r2SCAN gives tetragonal Cd1 Mg1 O4 Zn2 in P-42m a volume of 12.8 Å3/atom.
PBEsol predicts that hexagonal K1 Li1 Te1 in P63/mmc has an electron effective mass of 0.25 m₀.
When VPt (P4/mmm) is measured, the volume is 14.08 Å³/atom (diffraction). TM gives VPt in P4/mmm a volume of 13.9 Å3/atom.
r2SCAN gives trigonal As1 Ga6 N2 P3 in P3m1 ((0001) plane strained biaxially by +3%, remaining dimensions unchanged) (remark: without LO-TO splitting) a top zone-centre optical mode of 603 1/cm.
HSE06 gives tetragonal Pd1 Ru1 Sc2 in P4/mmm (in the unit cell of Sc2RuNi) a N(E) within ~0.2 eV of EF of 0.208 states/eV per atom.
r2SCAN predicts that Rb2ZrCl2Br4 in C2/m (+2% uniaxial strain along [010]) (remark: without LO-TO splitting) has a top zone-centre optical mode of 307 1/cm.
HISS gives KGaGeSe3S in P1 an electron effective mass of 0.40 m₀.
PBEsol gives triclinic Bi3 In2 Sb1 Te2 in P1 a ρ of 8.158 g/cm^3, an average nearest-neighbor distance of 2.979 Å, a lattice parameter a of 4.373 Å, a length of lattice vector b of 7.102 Å, a c-axis length of 9.266 Å and an average bond length from Sb to its 6 closest atoms of 3.156 Å.